Calculated properties

copper cadmium tin selenide (space group Ama2, No. 40); DFT-PBEsol; calculated energy band gap: 0.00 eV [expt.: Cu2CdSnSe4 (I-42m): band gap = 0.89 eV]
thiocarbamide (space group Pmc2_1, No. 26), at 2 GPa; r2SCAN+D3(BJ)-ATM; calculated energy band gap: 3.51 eV
Zn2GeSiN4 (space group I-42m, No. 121); hybrid DFT (HSE06); calculated energy band gap: 3.23 eV
manganous carbonate (space group P2/c, No. 13), up-up-down spin configuration; SCAN0; calculated energy band gap: 6.07 eV
Pt2Ti3Si4 (space group P3m1); hybrid DFT (HSE06); calculated energy band gap: 0.00 eV
MnV2S2Se2 (space group C2/m, No. 12), all spins aligned parallel; HSE12s; calculated energy band gap: 0.00 eV
SnSe (space group I4/m); LAK; calculated energy band gap: 1.40 eV [expt.: SnSe (orthorhombic GeS type, Pnma): band gap = 0.9 eV]
hexagonal InGaO3 (space group P63/mmc), +1.5% shear strain between [1-100] and [0001]; PBEsol+D3; calculated energy band gap: 1.46 eV [expt.: unstrained InGaO3 (β-Ga2O3 type, C2/m): band gap = 3.3 eV (approximate)]
C6NH6Br3 (space group P2_1/m, No. 11); vdW-DF-cx; calculated energy band gap: 3.48 eV
Cd3Pb2Se4Te (space group R3m); r2SCAN+rVV10; calculated energy band gap: 0.56 eV
Mg2RuH6 (space group Fm-3m), -2% uniaxial strain along [111]; hybrid DFT (HSE06); calculated energy band gap: 4.57 eV
CeAuOS (space group Cmme, No. 67); mBEEF; calculated energy band gap: 0.00 eV
Fe2CoNi9 (space group P4/mmm, No. 123); SCAN+rVV10; calculated energy band gap: 0.00 eV
YB6 (space group Pm-3m), +2% uniaxial strain along [111]; mBEEF; calculated energy band gap: 0.00 eV
C12H12Br12 (space group P-1, No. 2); DSH; calculated energy band gap: 6.04 eV
HfMn2As2 (space group I4/mmm), +0.5% biaxial strain in the (110) plane; hybrid DFT (HSE06); calculated energy band gap: 0.00 eV
MoCrW (space group P-4m2, No. 115); DFT (r2SCAN); calculated energy band gap: 0.00 eV
LaGaSbBi (space group C222_1, No. 20); revTPSS; calculated energy band gap: 0.00 eV
Cd3HgTe4 (space group R3m); hybrid DFT (HSE06); calculated energy band gap: 0.93 eV [expt.: Cd0.75Hg0.25Te (alloy, F-43m): optical gap = 1.03 eV (film, electrodeposited, annealed at 300 C, optical absorption)]
cinnabar (HgS) (space group P3221), +4.5% shear strain between [1-100] and [11-20]; HSE06+D3; calculated energy band gap: 2.52 eV [expt.: unstrained HgS (red HgS, P3121): band gap = 2.1 eV]
SnCN2 (space group R-3m, No. 166); hybrid DFT (HSE06); calculated energy band gap: 1.06 eV
tetradymite-type Bi2Se2Te; HSE06+D3; calculated energy band gap: 1.33 eV [expt.: Bi2Se2Te (alloy, R-3m): band gap = 0.25 eV (ARPES at 10-80 K)]
carbon ditelluride (space group Pbcn, No. 60); hybrid DFT (HSE06); calculated energy band gap: 1.29 eV
Rb2KNb3O9 (space group P3m1); hybrid DFT (HSE06); calculated energy band gap: 4.10 eV
columbium (space group Cccm, No. 66); hybrid DFT (HSE06); calculated energy band gap: 0.00 eV [expt.: Nb (Im-3m): band gap = 0 eV (a metal, no gap)]
Sc5RhNi4 (space group P4/mmm, No. 123); OFR2; calculated energy band gap: 0.00 eV
GaSb2Se (space group C2/m, No. 12); MGGAC; calculated energy band gap: 0.76 eV
C4H4Cl2 (space group P-1, No. 2); MS-PBEl; calculated energy band gap: 3.01 eV
3R-ScCuO2, (11-20) biaxial strain, ε = +4.5%; hybrid DFT (HSE06); calculated energy band gap: 3.49 eV [expt.: unstrained ScCuO2 (3-layer polytype, R-3m): optical gap = 3.88 eV (powder, UV-vis absorption spectra)]
Na2LiPSe4 (space group I-4, No. 82); DD-r2SCANH; calculated energy band gap: 3.07 eV
C4H5N3O2 (space group P1, No. 1), +1.5% [100] uniaxial strain; PBEsol+D3(BJ); calculated energy band gap: 2.43 eV
iridium triiodide (space group R-3, No. 148); vdW-DF-cx; calculated energy band gap: 1.09 eV [expt.: IrI3 (C2/m): band gap = 1.49 eV (powder, 295 K, diffuse reflectance)]